Computed values

Task: estimate the GGA-PBE result for a (110)-oriented surface of CdNa<sub>2</sub>Si (F-43m, #216) (film 4.9 angstroms in thickness) (remark: doubtful).
Answer: work function φ 2.43 eV

Q: What does GGA-PBEsol give for a nickel-for-cobalt substitution in PdCo<sub>2</sub> (Immm, #71) (10% Ni-doped)?
A: The a-axis lattice constant is 2.598 angstrom, the length of lattice vector b is 3.482 angstrom, the unit-cell parameter c is 7.942 angstrom, the average of the 12 shortest interatomic distances from the doping site is 2.567 angstrom and the atomic volume change ΔΩ/Ω<sub>0</sub> is -0.038 %.

Q: What does PBEsol+D3(BJ) give for neutral magnesium on the tin site (site 1 of 2) in Sn<sub>2</sub>MgO<sub>3</sub> (P2<sub>1</sub>/m, #11) (24-atom supercell, elemental reference states) (remark: doubtful: it includes the strain energy of another functional's geometry)?
A: The defect formation energy is -1.80 eV.

Q: What does PET-MAD-S 1.6+D3(BJ) (machine-learned potential) give for a sheet of Sb4SSe2Te3 (Cm) (2 layers)?
A: The cleavage energy E<sub>cl</sub> is 0.34 J m-2.

Task: estimate the HSE06@PBE result for a (010)-oriented surface of AlGaInN<sub>3</sub> (Cm, #8) (film 4.9 angstroms in thickness).
Answer: calculated smallest direct gap 2.071 eV

Task: estimate the r²SCAN result for the (010) surface of GeSi3 (Imm2) (19.2 Å film, hydrogen-capped).
Answer: electron affinity (EA) 3.79 eV

As measured, AlGaO3 (alloy, R-3c) has a band gap of 6.45 eV (film, XPS energy-loss onset).
Q: What does LDA give for a cadmium-for-gallium substitution in AlGaO<sub>3</sub> (R-3, #148) (on 1 of 8 sublattice sites)?
A: The calculated largest energy gap near the Fermi level is 3.456 eV and the calculated highest occupied to lowest unoccupied eigenvalue gap is 0.000 eV.

Q: What does PET-MAD-S 1.6 (machine-learned potential) give for a (110)-oriented surface of gamma-AlTi (P4/mmm, #123) (film 16.0 angstroms in thickness)?
A: The γ<sub>surf</sub> is 1.89 J m-2.

Q: What does GGA-PBEsol give for a (11-20)-oriented surface of O3-CoNaO<sub>2</sub> (film 8.7 angstroms in thickness)?
A: The calculated E<sub>g</sub> is 0.00 eV.

Q: What does PBEsol+D3(BJ) give for a (010)-oriented surface of In<sub>3</sub>P<sub>2</sub>Sb (Imm2, #44) (film 12.9 angstroms in thickness)?
A: The ionisation energy is 4.48 eV.

Experiment gives undoped TiSrO3 (perovskite, Pm-3m) a band gap of 3.27 eV.
Task: estimate the GGA-PBEsol result for a neutral vacancy on the strontium sublattice in cubic TiSrO<sub>3</sub> (Pm-3m, #221) (35-atom supercell).
Answer: calculated largest energy gap near the Fermi level 1.828 eV and calculated highest occupied to lowest unoccupied eigenvalue gap 0.000 eV

Q: What does revPBE give for CoLuTeSe (P3m1, #156) (remark: doubtful: it includes the strain energy of another functional's geometry)?
A: The formation enthalpy is -0.50 eV atom⁻¹.

Task: estimate the GGA-PBE result for a (010)-oriented surface of SnSi<sub>2</sub>Ge<sub>3</sub> (Imm2, #44) (d<sub>slab</sub> = 12.1 Å, hydrogen termination).
Answer: electron affinity (EA) 3.56 eV

Experiment gives BiFeO3 (R3c) an ordered moment of 3.9 μB (for Fe, give or take 0.2, including the spin that spreads onto neighbouring oxygen, at 5 K, by inelastic neutron scattering, on a single crystal).
Q: What does r2SCAN+rVV10 give for rhombohedral BiFeO3 (R3c)?
A: The maximum local spin moment is 3.747 μ_B.

Q: What does PBE+D3 give for a (11-20)-oriented surface of Zn<sub>3</sub>MgO<sub>4</sub> (P3m1, #156) (film 8.2 angstroms in thickness)?
A: The electron affinity (EA) is 4.30 eV.

Task: estimate the GGA-PBEsol result for CuAl<sub>3</sub> (Pm-3m, #221).
Answer: density 4.044 g cm⁻³, mean nearest-neighbor separation 2.758 angstrom, a-axis lattice constant 3.900 angstrom, mean bond length at the Cu site for 12-fold coordination 2.758 angstrom and mean bond length at the Al site for 12-fold coordination 2.758 angstrom

Task: estimate the MACE-MPA-0 (machine-learned potential) result for NiPdCo<sub>2</sub> (R-3m, #166).
Answer: stiffness matrix element C44 62.87 GPa, Poisson's ratio (Voigt–Reuss–Hill average) 0.318, polycrystalline longitudinal sound velocity 5.487 km s⁻¹, transverse acoustic velocity v<sub>T</sub> in polycrystalline form 2.836 km s⁻¹ and Debye temperature Θ<sub>D</sub> from the average sound velocity 409.7 K

Task: estimate the r2SCAN+D3(BJ) result for In<sub>6</sub>Te<sub>2</sub>Se<sub>3</sub>S (Cm, #8).
Answer: mean interlayer distance 8.728 angstrom

Q: What does HSE06@PBE give for a (010)-oriented surface of AlGa<sub>3</sub>As<sub>4</sub> (Cm, #8) (film 4.1 angstroms in thickness)?
A: The ionisation energy is 5.73 eV.

Task: estimate the HSE06@PBE result for a tungsten-for-molybdenum substitution (site 2 of 4) in Mo<sub>4</sub>Se<sub>5</sub>S<sub>3</sub> (Cm, #8) (on 1 of 8 sublattice sites).
Answer: calculated largest energy gap near the Fermi level 1.372 eV and calculated highest occupied to lowest unoccupied eigenvalue gap 1.372 eV

Task: estimate the GGA-PBE result for Cu substituting for Zn in zinc-blende ZnS (F-43m) (25% Cu) (remark: doubtful).
Answer: M<sub>tot</sub> per cell 0.312 μ_B and maximum local spin moment 0.121 μ_B

Task: estimate the HSE06@PBE result for the (11-20) surface of CdHgZn2S4 (P3m1) (7.9 Å film).
Answer: calculated E<sub>g</sub> 2.78 eV

Q: What does PET-OMAD-S (machine-learned potential) give for Mg2ZnHgSeTe3 (Pm)?
A: The Voigt–Reuss–Hill shear modulus is 13.49 GPa, the Young's modulus (Voigt–Reuss–Hill average) is 36.43 GPa, the highest Γ-point phonon frequency of the simulation cell is 284.3 cm^-1 and the ΔH<sub>mix</sub> relative to Mg<sub>2</sub>Hg<sub>2</sub>SeTe<sub>3</sub> (Pm) and Mg<sub>2</sub>Zn<sub>2</sub>SeTe<sub>3</sub> (Pm) is 6.109 meV per atom.

Task: estimate the HSE06@PBE result for a sheet of WS3 (P4/ncc) (2 layers).
Answer: ionisation energy 5.94 eV